Calculated properties

[r2SCAN] MoNb2Zn6 [P63/mmc]: V/N = 14.3 A^3/atom
[r2SCAN+rVV10] Se6V5 [P-31m]: V/N = 18.8 A^3/atom
[r2SCAN+rVV10] YZn3GaBi4 [Pm]: V/N = 25.6 A^3/atom
[r2SCAN] Ba2Be2C6LaLiO18 [C2]: V/N = 12.1 A^3/atom
[r2SCAN+rVV10] F6H3MoN [Cm]: V/N = 10.6 A^3/atom
[r2SCAN] ordered In0.5Al1.5O3 [R32]: V/N = 9.6 A^3/atom
[r2SCAN+rVV10] CoGeS4 [P2/m]: V/N = 16.7 A^3/atom
[PBEsol] Al2CuFe3 [Amm2]: V/N = 11.7 A^3/atom
[r2SCAN] As4Ba3Sn2 [P2/m]: V/N = 33.2 A^3/atom [experiment: As4Ba3Sn2 (P21/c): volume = 32.65 Å³/atom (diffraction)]
[r2SCAN+U] AgF6FeRb [Imm2]: V/N = 16.2 A^3/atom
[r2SCAN] PbI2 (lead iodide) [Fm-3m]: V/N = 41.5 A^3/atom [experiment: PbI2 (R-3m): volume = 41.84 Å³/atom (diffraction)]
[r2SCAN] CuHfO3 [P-1]: V/N = 12.9 A^3/atom
[r2SCAN] Ni2O6Te [P312]: V/N = 12.0 A^3/atom
[PBEsol] Mn3RuSc2 [P63/mmc]: V/N = 14.0 A^3/atom
[r2SCAN+rVV10] Au2CoMo2Te5 [P21/m]: V/N = 23.1 A^3/atom
[r2SCAN] GeP2Sr5 [I-4], no spin: V/N = 33.7 A^3/atom